r2SCAN gives Pb3STeSe (C2/m) a calculated band gap Eg of 0.76 eV.

GW (G₀W₀@PBEsol) predicts that Rb3BAs2 (C2/c) (at 4.5 GPa) has a calculated band gap Eg of 2.87 eV.

HSE06 gives Rb4IrO4 (C2/m) a calculated band gap Eg of 2.25 eV.

HSE06 predicts that HgSnF6 (R-3) has a calculated band gap Eg of 4.49 eV.

r2SCAN predicts that α-NbPd3 (+3.6% shear deformation between [110] and [001]) has a calculated band gap Eg of 0.00 eV.

r2SCAN gives A15 V3Sn (Pm-3n) (+1% biaxial strain in the (001) plane, other dimensions held) a calculated band gap Eg of 0.00 eV. Experimentally, unstrained V3Sn (Pm-3n) has a band gap of 0 eV (a metal, no gap).

N12-SX gives ZrSi3C4 (P-4m2) a calculated band gap Eg of 1.24 eV.

optPBE-vdW predicts that SrCu2Se2 (I4/mmm) has a calculated band gap Eg of 0.66 eV.

DSH+SOC predicts that ordered LiCl0.75Br0.25 (Pm-3m) has a calculated band gap Eg of 8.90 eV.

rSCAN predicts that CaCN2 (P6_3/mmc) has a calculated band gap Eg of 3.88 eV.

SCAN+rVV10 gives CrC (Cmcm) (fixed CrB cell) a calculated band gap Eg of 0.00 eV.

DD-RSH-CAM predicts that GaAl3AsP2Sb (Cm) has a calculated band gap Eg of 1.23 eV.

optB86b-vdW predicts that IrAsTe (Pmn2_1) (-2% (100) biaxial strain) (remark: doubtful: the gap is so narrow that the bands may be crossed or inverted) has a calculated band gap Eg of 0.12 eV.

LDA predicts that Be2TeO (Cmmm) (remark: doubtful: the gap is so narrow that the bands may be crossed or inverted) has a calculated band gap Eg of 0.09 eV.

WC gives hexagonal-diamond Ge (relaxed from the hexagonal diamond structure) a calculated band gap Eg of 0.00 eV.

HISS predicts that Cd2MnTe3 (P6_3mc) (remark: not the ground state) has a calculated band gap Eg of 1.97 eV.

PBEsol gives MgHg6Se5Te2 (R3m) (biaxially strained by -2.4% in the (0001) plane, cell otherwise fixed) a calculated band gap Eg of 0.00 eV.

mBEEF predicts that ZrNbVW (F-43m) has a calculated band gap Eg of 0.00 eV.

PBEsol+D3(BJ) predicts that CTe2 (Pa-3) has a calculated band gap Eg of 0.45 eV.

DD-r2SCANH predicts that alpha-cristobalite SiO2 (+2% (110) biaxial strain) has a calculated band gap Eg of 10.49 eV. When unstrained SiO2 (hexagonal, P3121) is measured, the band gap is 8.9 eV (direct).

DD-RSH-CAM gives SnZn4Se5 (Imm2) (+1% (001) biaxial strain) a calculated band gap Eg of 1.57 eV.

evGW0@r2SCAN gives ScCu3In2O6 (P-3m1) a calculated band gap Eg of 1.96 eV.

HSE06 predicts that Fr2PI4Br (I4mm) has a calculated band gap Eg of 2.73 eV.

HSE06 gives MgHfO3 (Cmcm) a calculated band gap Eg of 5.10 eV.

DD-r2SCANH predicts that Pb4ZnS3Se2 (I4mm) has a calculated band gap Eg of 0.95 eV.

evGW@r2SCAN predicts that InMgF3 (Pm-3m) has a calculated band gap Eg of 5.59 eV.

HSE06 gives ordered Mg0.75Zn0.25O (P-6m2) (under 3 GPa) a calculated band gap Eg of 4.23 eV.

WC predicts that TaGaP (P4/nmm) (fixed TaSiP cell) has a calculated band gap Eg of 0.00 eV.

PBEsol gives Hf2V3NbN6 (P-6m2) (on the lattice of Hf2Ta3NbN6) a calculated band gap Eg of 0.00 eV.

HSE06 gives InNbO4 (I4_1/a) (fixed BiNbO4 cell) a calculated band gap Eg of 3.54 eV.

HSE06 gives NbWAlCu (Pmm2) a calculated band gap Eg of 0.00 eV.

MGGAC predicts that ScB3N4 (Pm) has a calculated band gap Eg of 1.20 eV.